Relaxed structures from a DFT study of Cu on Y's site in Y3Al5O12 (Ia-3d)

They can include metastable forms and reference structures, such as a clean host or a free molecule. Learned potentials proposed many of the starting structures, and made any amorphous part.

A periodic cell (Al40CuO96Y23), relaxed in r2SCAN:
160
Lattice="0 0 -12.0104 0 12.0104 0 12.0104 0 0" pbc="T T T"
Al 8.994 1.503 -11.995
Al 3.007 4.516 -12.006
Al 6.005 6.004 -12.008
Y 2.996 7.511 -11.995
Al 9.001 7.506 -12.006
Al 3.002 10.508 -11.95
Y 8.996 10.501 -11.995
Al 5.983 12.006 -11.996
O 0.58 7.777 -11.667
O 5.373 1.789 -11.638
O 6.616 4.208 -11.637
O 11.419 10.229 -11.634
O 7.776 0.372 -11.401
O 4.226 5.63 -11.401
O 10.216 6.368 -11.413
O 1.765 11.687 -11.319
O 9.64 2.63 -10.797
O 2.41 3.361 -10.798
O 8.39 8.639 -10.795
O 3.627 9.37 -10.778
Al 6.019 2.987 -10.511
Y 11.995 3.096 -10.547
Y 5.992 9.002 -10.495
Al 11.999 8.982 -10.51
O 11.72 0.62 -10.169
O 0.368 5.4 -10.239
O 6.381 6.591 -10.22
O 5.603 11.421 -10.212
Cu 1.502 0.636 -9.643
O 3.293 1.161 -9.628
O 8.658 4.777 -9.607
O 2.664 7.181 -9.628
O 9.401 10.805 -9.617
O 7.238 2.392 -9.38
O 4.787 3.55 -9.379
O 10.765 8.391 -9.385
O 1.223 9.441 -9.399
Al 3.029 3.025 -8.998
Al 9.03 2.987 -9.004
Al 1.503 6.008 -9.017
Y 4.511 6.02 -9.002
Al 7.512 5.985 -9.004
Y 10.511 6.032 -8.998
Al 2.973 9.017 -8.989
Al 9.005 9.007 -9.002
Al 4.444 11.94 -8.965
Y 7.507 12.008 -9.007
Al 10.57 11.967 -8.938
O 1.238 2.311 -8.684
O 10.838 3.588 -8.65
O 4.801 8.364 -8.632
O 7.215 9.621 -8.646
O 9.411 1.204 -8.42
O 2.616 4.763 -8.416
O 8.628 7.211 -8.4
O 3.412 10.714 -8.34
O 5.612 0.608 -7.803
O 6.375 5.376 -7.794
O 0.37 6.581 -7.801
O 11.602 11.343 -7.712
Al 0.001 2.942 -7.506
Y 6.018 2.986 -7.499
Al 6.006 9.002 -7.504
Y 0.038 9.078 -7.532
O 3.595 2.626 -7.227
O 8.423 3.358 -7.225
O 2.385 8.602 -7.207
O 9.581 9.367 -7.218
O 10.226 5.623 -6.618
O 4.217 6.365 -6.603
O 7.799 11.647 -6.619
O 1.78 0.39 -6.439
O 11.387 1.77 -6.368
O 0.622 4.177 -6.401
O 6.61 7.782 -6.372
O 5.432 10.22 -6.364
Y 2.966 10.535 -6.075
Al 3.014 1.502 -5.979
Y 9.021 1.487 -6
Y 3.008 4.504 -6
Al 9.013 4.495 -6.005
Al 0.003 6.001 -6.022
Al 6.009 6 -6.003
Al 3.005 7.506 -5.987
Y 9.019 7.507 -6.005
Al 9.008 10.506 -5.999
Al 0.03 11.991 -6.015
Al 6.009 12.004 -6.005
O 6.623 1.786 -5.637
O 5.402 4.207 -5.637
O 11.406 7.782 -5.643
O 0.618 10.209 -5.6
O 4.249 0.378 -5.388
O 7.795 5.625 -5.401
O 1.788 6.358 -5.396
O 10.213 11.634 -5.362
O 2.423 2.659 -4.775
O 9.613 3.364 -4.787
O 3.607 8.646 -4.78
O 8.403 9.375 -4.78
Y 0.007 2.987 -4.509
Al 6.012 2.997 -4.504
Y 5.995 9.008 -4.505
Al 12.009 8.989 -4.504
O 0.339 0.621 -4.179
O 11.643 5.382 -4.232
O 5.639 6.607 -4.213
O 6.386 11.403 -4.209
O 8.633 1.212 -3.588
O 3.377 4.808 -3.599
O 9.375 7.215 -3.605
O 2.633 10.803 -3.578
O 4.797 2.405 -3.365
O 7.223 3.604 -3.369
O 1.215 8.398 -3.356
O 10.796 9.606 -3.363
Al 1.5 0.009 -3.006
Al 3.011 3.024 -3.014
Al 9.008 2.999 -3.002
Y 1.501 6.013 -3.012
Al 4.505 6.021 -2.99
Y 7.507 6.007 -3.006
Al 10.508 5.992 -3.019
Al 3 9.025 -2.998
Al 9.005 9.006 -2.998
Y 4.503 12.001 -3.029
Al 7.502 12.006 -2.983
Y 10.503 12.005 -3.017
O 10.787 2.393 -2.627
O 1.217 3.606 -2.631
O 7.218 8.403 -2.623
O 4.788 9.62 -2.62
O 2.634 1.231 -2.397
O 9.374 4.785 -2.398
O 3.37 7.234 -2.38
O 8.639 10.796 -2.373
O 6.356 0.599 -1.775
O 5.639 5.4 -1.783
O 11.636 6.601 -1.805
O 0.387 11.419 -1.761
Y 6.016 3.005 -1.507
Al 12.007 2.998 -1.514
Al 6.001 9.007 -1.493
Y 12.005 9.002 -1.502
O 8.397 2.629 -1.206
O 3.613 3.395 -1.222
O 9.612 8.639 -1.206
O 2.381 9.403 -1.174
O 1.786 5.633 -0.604
O 7.79 6.371 -0.602
O 4.175 11.652 -0.585
O 10.226 0.372 -0.548
O 0.593 1.791 -0.358
O 11.4 4.225 -0.392
O 5.4 7.789 -0.362
O 6.59 10.228 -0.356
Y 3.018 1.539 -0.094
Y 8.998 4.51 -0.003
Al 12.002 6.017 -0.022
Al 11.985 12 -0.022

A periodic cell (Al40CuO96Y23, charge +2), relaxed in r2SCAN:
160
Lattice="0 0 -12.0104 0 12.0104 0 12.0104 0 0" pbc="T T T"
Al 2.991 4.507 -11.992
Al 5.987 6.005 -12.002
Al 11.996 6.011 -12.006
Y 2.981 7.52 -12.007
O 11.325 10.245 -11.67
O 5.385 1.765 -11.601
O 6.601 4.215 -11.625
O 0.584 7.831 -11.617
O 1.764 11.661 -11.585
O 7.791 0.361 -11.396
O 4.194 5.649 -11.363
O 10.211 6.382 -11.41
O 9.592 2.644 -10.812
O 2.395 3.362 -10.764
O 8.39 8.629 -10.803
O 3.491 9.428 -10.734
Y 0.01 2.948 -10.563
Al 11.837 9.009 -10.564
Al 6.044 2.978 -10.499
Y 6.042 9.012 -10.52
O 11.605 0.747 -10.392
O 0.365 5.414 -10.224
O 6.363 6.622 -10.203
O 5.646 11.368 -10.21
O 9.426 10.738 -9.653
O 3.354 1.209 -9.605
O 8.65 4.769 -9.591
O 2.578 7.296 -9.558
O 7.262 2.356 -9.362
O 4.814 3.58 -9.369
O 10.774 8.333 -9.36
O 0.978 9.825 -9.386
Al 10.64 11.938 -9.262
Al 4.549 0 -9.02
Al 9.058 2.957 -9.028
Al 3.054 3.072 -9.014
Al 1.486 6.013 -9.014
Y 4.512 6.027 -9.001
Al 7.51 5.991 -9.006
Y 10.5 5.964 -9.017
Al 3.036 9.037 -8.984
Al 9.008 8.977 -9.014
Y 7.579 11.992 -9.002
O 10.863 3.551 -8.653
O 1.3 2.257 -8.565
O 4.777 8.517 -8.633
O 7.253 9.616 -8.63
O 0.241 10.88 -8.569
Cu 2.038 0.516 -8.456
O 9.541 1.095 -8.434
O 2.626 4.795 -8.423
O 8.632 7.209 -8.391
O 3.212 11.008 -8.348
O 5.654 0.604 -7.803
O 6.365 5.388 -7.799
O 0.368 6.591 -7.777
Al 0.009 2.936 -7.485
Y 6.043 3.003 -7.498
Y 11.992 8.855 -7.469
Al 6.031 9.037 -7.498
O 3.602 2.627 -7.22
O 8.457 3.32 -7.242
O 2.386 8.698 -7.25
O 9.668 9.394 -7.235
O 10.228 5.623 -6.619
O 4.212 6.397 -6.643
O 7.801 11.64 -6.606
O 1.722 0.417 -6.537
O 11.438 1.706 -6.369
O 0.603 4.184 -6.388
O 6.604 7.798 -6.383
O 5.371 10.243 -6.393
Al 6.005 0.006 -6.006
Y 9.015 1.485 -6.001
Y 3.015 4.522 -5.983
Al 9.012 4.488 -6.022
Al 6.003 6.006 -6.008
Al 12.001 5.976 -5.997
Al 2.993 7.52 -6.032
Y 8.988 7.489 -6.005
Al 9.018 10.5 -6.018
Al 3.03 1.545 -5.949
Y 2.984 10.514 -5.945
Al 0.031 0.049 -5.748
O 0.542 10.262 -5.676
O 6.603 1.793 -5.636
O 5.386 4.221 -5.643
O 11.398 7.779 -5.61
O 10.265 11.628 -5.461
O 4.198 0.366 -5.404
O 7.789 5.618 -5.428
O 1.783 6.38 -5.43
O 2.388 2.656 -4.769
O 9.619 3.363 -4.805
O 3.586 8.648 -4.811
O 8.395 9.376 -4.811
Al 5.998 3.012 -4.5
Y 11.998 3.049 -4.48
Y 6.001 9.01 -4.503
Al 11.98 9.027 -4.501
O 11.638 5.399 -4.221
O 5.63 6.61 -4.228
O 6.358 11.411 -4.227
O 0.385 0.652 -4.115
O 8.635 1.213 -3.63
O 3.368 4.802 -3.616
O 9.363 7.221 -3.624
O 2.612 10.805 -3.611
O 4.781 2.405 -3.371
O 7.212 3.617 -3.372
O 1.204 8.426 -3.395
O 10.771 9.631 -3.38
Y 4.509 0 -2.981
Al 7.492 0.009 -3.016
Al 3.002 3.023 -2.985
Al 8.994 3.013 -3.008
Y 1.501 6.018 -2.999
Al 4.5 6.012 -3.003
Y 7.497 6.003 -2.998
Al 10.502 6.018 -3.004
Al 2.995 9.004 -3.002
Al 8.992 9.005 -3.014
Y 10.478 0.019 -2.934
Al 1.513 12.009 -2.924
O 10.775 2.425 -2.642
O 1.206 3.644 -2.647
O 7.202 8.402 -2.64
O 4.778 9.612 -2.65
O 2.652 1.222 -2.385
O 9.371 4.8 -2.402
O 3.363 7.225 -2.405
O 8.615 10.794 -2.414
O 6.375 0.614 -1.785
O 5.618 5.408 -1.776
O 11.643 6.62 -1.789
O 0.331 11.372 -1.799
Y 5.992 3.005 -1.493
Al 11.992 3.045 -1.525
Al 5.983 9.004 -1.507
Y 12.002 9.021 -1.518
O 8.383 2.638 -1.223
O 3.593 3.387 -1.205
O 9.596 8.628 -1.233
O 2.405 9.359 -1.226
O 10.192 0.378 -0.66
O 1.78 5.654 -0.585
O 7.766 6.372 -0.601
O 4.234 11.625 -0.602
O 0.624 1.821 -0.458
O 11.394 4.227 -0.362
O 6.603 10.216 -0.376
O 5.365 7.809 -0.349
Al 0.022 0.026 -0.027
Y 2.948 1.476 -0.028
Al 8.995 1.503 -0.013
Y 9.001 4.504 -0.009
Al 8.989 7.5 -0.016
Al 2.975 10.522 -0.018
Y 8.977 10.506 -0.05
Al 6.001 12.004 -0.001

A periodic cell (Al40CuO96Y23, charge -1, atomic moments summing to 1 μB), relaxed in r2SCAN:
160
Lattice="0 0 -12.0104 0 12.0104 0 12.0104 0 0" pbc="T T T"
Al 0.027 0.009 -11.988
Al 6.008 0.003 -12.008
Y 9.018 4.5 -12.006
Al 0.003 6.003 -11.997
Y 9.026 10.52 -12.007
Y 2.971 1.468 -11.927
O 5.433 1.789 -11.652
O 6.61 4.224 -11.642
O 0.613 7.811 -11.636
O 11.388 10.224 -11.647
O 1.782 11.617 -11.571
O 7.8 0.363 -11.402
O 4.22 5.639 -11.419
O 10.222 6.382 -11.401
O 9.58 2.644 -10.798
O 2.386 3.402 -10.804
O 8.412 8.646 -10.793
O 3.611 9.376 -10.802
Y 0.032 2.919 -10.476
Al 6.001 3.007 -10.508
Al 0.007 9.037 -10.51
Y 6.006 9.024 -10.513
O 11.593 0.659 -10.298
O 0.371 5.429 -10.217
O 6.377 6.623 -10.225
O 5.62 11.405 -10.216
O 3.421 1.29 -9.667
O 8.631 4.798 -9.615
O 2.636 7.229 -9.613
O 9.4 10.805 -9.602
O 7.214 2.393 -9.371
O 4.8 3.646 -9.379
O 10.812 8.413 -9.375
O 1.23 9.616 -9.362
Al 10.577 0.028 -9.05
Al 4.437 0.042 -9.036
Y 7.507 0.002 -9.011
Al 2.977 2.98 -9.017
Al 9.005 3 -9.011
Al 1.508 6.005 -9.002
Y 4.506 5.999 -9.01
Al 7.51 6.018 -9.01
Y 10.516 5.99 -9.015
Al 3.013 9.007 -9.018
Al 9.024 9.021 -9.012
O 1.221 2.563 -8.615
O 10.766 3.619 -8.628
O 4.791 8.427 -8.639
O 7.23 9.615 -8.639
Cu 1.502 11.471 -8.468
O 9.394 1.208 -8.403
O 2.664 4.825 -8.382
O 8.649 7.228 -8.405
O 3.338 10.81 -8.39
O 5.614 0.593 -7.802
O 6.381 5.417 -7.792
O 0.371 6.609 -7.783
O 11.676 11.393 -7.808
Y 5.988 2.999 -7.518
Al 12.001 3.028 -7.502
Y -0.001 8.978 -7.496
Al 6.011 9.017 -7.509
O 3.626 2.639 -7.221
O 8.391 3.372 -7.22
O 2.405 8.638 -7.216
O 9.623 9.377 -7.218
O 1.773 0.354 -6.613
O 10.217 5.641 -6.605
O 4.226 6.38 -6.603
O 7.784 11.641 -6.613
O 11.402 1.794 -6.374
O 6.614 7.8 -6.377
O 5.391 10.22 -6.374
O 0.584 4.235 -6.347
Al 5.989 0.004 -6.019
Al 12.001 0.01 -6.005
Al 2.996 1.502 -6.034
Y 9.008 1.505 -6.022
Y 2.997 4.499 -6.019
Al 9.002 4.504 -6.01
Al 6.006 6.006 -6.008
Al 12.006 6.005 -5.994
Al 3.006 7.502 -6.004
Y 9.005 7.506 -6.009
Y 3.004 10.499 -5.975
Al 9.003 10.511 -6.015
O 6.601 1.785 -5.644
O 5.405 4.221 -5.639
O 11.401 7.79 -5.628
O 0.598 10.219 -5.635
O 4.201 0.367 -5.41
O 7.792 5.64 -5.401
O 1.788 6.378 -5.397
O 10.223 11.642 -5.425
O 2.39 2.628 -4.808
O 9.608 3.374 -4.795
O 3.613 8.631 -4.787
O 8.4 9.38 -4.797
Y -0.001 3.002 -4.501
Al 6.004 3.002 -4.51
Y 6.008 9.011 -4.503
Al 12.007 9.007 -4.499
O 0.368 0.605 -4.227
O 11.637 5.411 -4.206
O 5.64 6.61 -4.22
O 6.365 11.408 -4.226
O 8.637 1.217 -3.621
O 3.373 4.782 -3.614
O 9.374 7.222 -3.608
O 2.632 10.785 -3.606
O 4.792 2.394 -3.379
O 7.219 3.609 -3.378
O 1.215 8.399 -3.376
O 10.788 9.606 -3.377
Y 4.498 0.008 -2.987
Al 7.504 0.002 -3.016
Y 10.507 0.003 -2.996
Al 3 2.989 -3
Al 9.006 3.003 -3.005
Y 1.502 5.999 -2.997
Al 4.506 5.995 -3.011
Y 7.507 6.003 -3.002
Al 10.508 6.013 -2.992
Al 3.008 8.996 -3.002
Al 9.007 9.01 -3.004
Al 1.495 12.004 -3.002
O 10.794 2.411 -2.637
O 1.214 3.615 -2.64
O 7.222 8.403 -2.638
O 4.797 9.608 -2.639
O 2.632 1.209 -2.426
O 9.373 4.795 -2.4
O 3.377 7.209 -2.409
O 8.633 10.794 -2.414
O 6.383 0.607 -1.796
O 5.64 5.402 -1.793
O 11.641 6.616 -1.779
O 0.339 11.384 -1.823
Al 0 3.017 -1.496
Y 5.996 2.998 -1.497
Y 0.007 9.021 -1.497
Al 6.012 9.012 -1.502
O 8.404 2.634 -1.221
O 3.61 3.36 -1.22
O 9.609 8.642 -1.218
O 2.419 9.349 -1.233
O 10.213 0.372 -0.643
O 1.789 5.642 -0.613
O 7.795 6.38 -0.607
O 4.247 11.631 -0.616
O 0.618 1.796 -0.4
O 11.404 4.222 -0.357
O 5.405 7.797 -0.372
O 6.622 10.222 -0.37
Al 9.013 1.5 -0.004
Al 3.004 4.498 -0.014
Al 6.008 6.007 -0.001
Y 3.004 7.503 0
Al 9.009 7.512 0.001
Al 3.013 10.504 -0.026

A periodic cell (Al40CuO96Y23, charge +1, atomic moments summing to 0.9 μB), relaxed in r2SCAN:
160
Lattice="0 0 -12.0104 0 12.0104 0 12.0104 0 0" pbc="T T T"
Al 5.984 0.003 -12.004
Al 8.989 1.51 -12.003
Y 3.001 7.518 -12.009
Al 3.007 10.515 -11.952
Y 8.989 10.508 -12.006
O 0.585 7.793 -11.659
O 5.372 1.794 -11.643
O 6.616 4.217 -11.644
O 11.423 10.247 -11.634
O 7.774 0.376 -11.404
O 4.223 5.64 -11.399
O 10.219 6.377 -11.415
O 1.765 11.698 -11.31
O 9.639 2.634 -10.803
O 2.41 3.365 -10.805
O 8.399 8.647 -10.798
O 3.621 9.378 -10.772
Y 11.989 3.115 -10.56
Al 6.023 2.994 -10.519
Y 6.002 9.005 -10.506
Al 11.992 9 -10.517
O 11.726 0.632 -10.174
O 0.367 5.407 -10.243
O 6.378 6.606 -10.223
O 5.598 11.422 -10.217
Cu 1.501 0.673 -9.681
O 3.286 1.165 -9.64
O 8.656 4.784 -9.611
O 2.651 7.199 -9.622
O 9.407 10.811 -9.622
O 7.238 2.394 -9.386
O 4.79 3.559 -9.387
O 10.781 8.402 -9.381
O 1.238 9.463 -9.391
Y 7.506 0.004 -9.014
Al 3.033 3.038 -9.012
Al 9.028 2.995 -9.012
Al 1.498 6.01 -9.018
Y 4.515 6.015 -9.008
Al 7.513 5.996 -9.011
Y 10.507 6.032 -9.003
Al 2.993 8.999 -8.989
Al 9.009 9.013 -9.009
Al 4.45 11.961 -8.979
Al 10.563 11.981 -8.959
O 1.237 2.301 -8.696
O 10.837 3.594 -8.658
O 4.797 8.39 -8.633
O 7.221 9.627 -8.649
O 9.413 1.208 -8.421
O 2.613 4.768 -8.426
O 8.632 7.221 -8.405
O 3.41 10.72 -8.33
O 5.606 0.612 -7.809
O 6.375 5.385 -7.803
O 0.37 6.596 -7.802
O 11.602 11.333 -7.719
Al 12.005 2.943 -7.513
Y 6.023 2.997 -7.507
Y 0.034 9.033 -7.51
Al 6.015 9.01 -7.508
O 3.589 2.625 -7.245
O 8.421 3.362 -7.231
O 2.39 8.609 -7.207
O 9.599 9.38 -7.226
O 10.227 5.629 -6.623
O 4.218 6.368 -6.616
O 7.791 11.65 -6.626
O 1.764 0.382 -6.461
O 11.391 1.763 -6.377
O 0.619 4.179 -6.412
O 6.611 7.79 -6.378
O 5.413 10.227 -6.378
Al 6.003 0 -6.012
Al 3.02 1.508 -5.999
Y 9.01 1.497 -6.004
Y 3.008 4.507 -6.005
Al 9.013 4.501 -6.013
Al 0.001 5.998 -6.023
Al 6.008 6.004 -6.009
Al 3.006 7.501 -5.991
Y 9.014 7.508 -6.006
Y 2.967 10.511 -6.03
Al 8.998 10.509 -6.008
Al 0.009 11.991 -5.998
O 6.614 1.788 -5.645
O 5.398 4.212 -5.646
O 11.407 7.784 -5.64
O 0.612 10.209 -5.608
O 4.231 0.372 -5.399
O 7.795 5.631 -5.409
O 1.786 6.358 -5.403
O 10.215 11.635 -5.388
O 2.417 2.649 -4.791
O 9.615 3.368 -4.795
O 3.606 8.642 -4.782
O 8.4 9.38 -4.788
Y 0.001 3 -4.516
Al 6.008 3.003 -4.511
Y 5.998 9.008 -4.506
Al 12.005 8.993 -4.499
O 0.351 0.613 -4.198
O 11.643 5.385 -4.235
O 5.636 6.612 -4.221
O 6.379 11.407 -4.22
O 8.634 1.213 -3.603
O 3.375 4.809 -3.612
O 9.376 7.223 -3.611
O 2.632 10.803 -3.593
O 4.793 2.406 -3.375
O 7.222 3.608 -3.379
O 1.215 8.405 -3.357
O 10.794 9.618 -3.366
Al 1.504 0.009 -3.008
Al 7.499 0.002 -2.995
Y 10.497 -0.001 -3.013
Al 3.011 3.027 -3.025
Al 9.007 3.005 -3.01
Y 1.501 6.015 -3.014
Al 4.504 6.022 -2.998
Y 7.506 6.012 -3.011
Al 10.508 5.999 -3.021
Al 3 9.024 -2.996
Al 9.004 9.011 -3.002
Y 4.505 12.005 -3.029
O 10.789 2.39 -2.638
O 1.217 3.607 -2.643
O 7.217 8.411 -2.63
O 4.785 9.625 -2.627
O 2.635 1.233 -2.405
O 9.374 4.79 -2.405
O 3.37 7.236 -2.384
O 8.638 10.804 -2.383
O 6.356 0.602 -1.783
O 5.638 5.406 -1.788
O 11.637 6.614 -1.807
O 0.389 11.428 -1.766
Y 6.017 3.014 -1.516
Al 12.006 3.004 -1.523
Al 5.999 9.014 -1.499
Y 12.004 9.006 -1.505
O 8.396 2.634 -1.215
O 3.611 3.404 -1.232
O 9.614 8.648 -1.211
O 2.383 9.414 -1.177
O 10.222 0.378 -0.558
O 1.785 5.644 -0.606
O 7.79 6.38 -0.607
O 4.175 11.659 -0.591
O 0.592 1.796 -0.364
O 11.401 4.234 -0.403
O 5.397 7.797 -0.366
O 6.59 10.233 -0.361
Y 3.023 1.551 -0.113
Al 11.979 0.004 -0.036
Al 3.006 4.524 -0.002
Y 8.995 4.518 -0.013
Al 6.005 6.012 -0.004
Al 12.002 6.027 -0.026
Al 9.004 7.513 -0.003

A periodic cell (Al40CuO96Y23, charge +3, atomic moments summing to 0.9 μB), relaxed in r2SCAN with forces of up to 0.11 eV/Å left:
160
Lattice="0 0 -12.0104 0 12.0104 0 12.0104 0 0" pbc="T T T"
Al 3.007 4.519 -11.998
Al 5.999 6 -12.006
Y 2.991 7.52 -12.007
Al 6 12.001 -12.008
O 11.319 10.25 -11.696
O 5.384 1.763 -11.601
O 6.615 4.209 -11.627
O 0.589 7.839 -11.614
O 1.714 11.655 -11.568
O 7.793 0.356 -11.403
O 4.208 5.651 -11.364
O 10.224 6.38 -11.412
O 9.658 2.589 -10.802
O 2.413 3.369 -10.768
O 8.399 8.623 -10.812
O 3.477 9.438 -10.715
Y 0.068 3.031 -10.561
Al 11.827 9.021 -10.578
Al 6.058 2.973 -10.502
Y 6.063 8.999 -10.521
O 11.597 0.714 -10.406
O 0.383 5.406 -10.229
O 6.381 6.612 -10.21
O 5.654 11.361 -10.212
O 9.418 10.727 -9.67
O 3.353 1.192 -9.626
O 8.674 4.751 -9.607
O 2.591 7.296 -9.559
O 7.287 2.352 -9.374
O 4.829 3.57 -9.37
O 10.787 8.336 -9.363
O 0.932 9.921 -9.403
Al 10.614 11.903 -9.224
Al 9.08 2.948 -9.021
Al 3.073 3.072 -9.014
Al 1.502 6.014 -9.013
Y 4.53 6.017 -9.004
Al 7.526 5.975 -9.016
Y 10.513 5.966 -9.015
Al 3.079 9.014 -8.971
Al 9.012 8.967 -9.017
Al 4.561 12.007 -9.024
Y 7.574 11.987 -9.003
O 10.889 3.547 -8.666
O 1.309 2.248 -8.576
O 4.803 8.502 -8.634
O 7.266 9.61 -8.633
O 0.185 10.941 -8.59
Cu 2.085 0.533 -8.421
O 9.555 1.087 -8.435
O 2.637 4.79 -8.429
O 8.646 7.198 -8.402
O 3.23 11.011 -8.333
O 5.664 0.608 -7.808
O 6.383 5.377 -7.805
O 0.379 6.596 -7.783
Al 0.024 2.933 -7.486
Y 6.061 3 -7.498
Y 11.999 8.853 -7.474
Al 6.05 9.03 -7.496
O 2.393 8.697 -7.261
O 3.609 2.618 -7.227
O 8.48 3.313 -7.246
O 9.68 9.397 -7.243
O 10.241 5.62 -6.625
O 4.223 6.394 -6.65
O 7.809 11.639 -6.613
O 1.734 0.42 -6.542
O 11.445 1.701 -6.38
O 0.615 4.182 -6.392
O 6.62 7.792 -6.383
O 5.382 10.24 -6.397
Al 6.016 0.003 -6.008
Y 9.016 1.483 -5.993
Y 3.026 4.522 -5.986
Al 9.027 4.484 -6.022
Al 0.002 5.974 -6
Al 6.015 6.001 -6.011
Al 3.005 7.516 -6.037
Y 8.996 7.485 -6.006
Al 9.023 10.496 -6.022
Al 3.047 1.547 -5.944
Y 3.002 10.511 -5.945
Al 0.035 0.049 -5.763
O 0.548 10.264 -5.694
O 6.616 1.79 -5.637
O 5.395 4.216 -5.647
O 11.41 7.781 -5.62
O 10.27 11.626 -5.458
O 4.21 0.364 -5.402
O 7.8 5.611 -5.429
O 1.793 6.379 -5.435
O 2.397 2.655 -4.768
O 9.63 3.358 -4.802
O 3.593 8.647 -4.815
O 8.403 9.373 -4.813
Al 6.007 3.01 -4.5
Y 12.006 3.05 -4.484
Y 6.01 9.005 -4.505
Al 11.991 9.03 -4.511
O 11.647 5.398 -4.224
O 5.638 6.608 -4.231
O 6.366 11.409 -4.228
O 0.392 0.651 -4.13
O 8.64 1.208 -3.623
O 3.375 4.803 -3.615
O 9.373 7.218 -3.628
O 2.62 10.807 -3.62
O 4.788 2.404 -3.372
O 7.223 3.61 -3.369
O 1.211 8.431 -3.399
O 10.78 9.634 -3.387
Y 4.514 0 -2.99
Al 7.494 0.003 -3.012
Y 10.478 0.01 -2.969
Al 3.01 3.027 -2.991
Al 9.004 3.012 -3.008
Y 1.51 6.019 -3.007
Al 4.508 6.015 -3.004
Y 7.505 5.998 -3.003
Al 10.511 6.015 -3.008
Al 3.001 9.006 -3.004
Al 8.996 8.999 -3.021
Al 1.525 0.006 -2.947
O 10.782 2.412 -2.641
O 1.212 3.639 -2.643
O 7.208 8.4 -2.639
O 4.78 9.617 -2.649
O 2.653 1.224 -2.378
O 9.386 4.795 -2.399
O 3.369 7.23 -2.404
O 8.624 10.793 -2.412
O 6.37 0.604 -1.781
O 5.625 5.406 -1.777
O 11.652 6.624 -1.792
O 0.35 11.379 -1.814
Y 6.001 3.007 -1.497
Al 11.995 3.04 -1.527
Al 5.984 9 -1.51
Y 12.002 9.004 -1.532
O 8.393 2.638 -1.214
O 3.6 3.386 -1.204
O 9.605 8.621 -1.241
O 2.403 9.371 -1.22
O 10.204 0.376 -0.651
O 1.79 5.659 -0.585
O 7.781 6.36 -0.605
O 4.203 11.634 -0.584
O 0.613 1.817 -0.435
O 11.408 4.231 -0.363
O 6.596 10.216 -0.378
O 5.371 7.807 -0.347
Al 12 0.018 -0.097
Y 8.966 10.493 -0.063
Y 2.968 1.502 -0.04
Al 8.993 1.493 -0.018
Y 9.01 4.503 -0.011
Al 12.005 6.022 -0.003
Al 8.999 7.493 -0.024
Al 2.971 10.513 -0.001
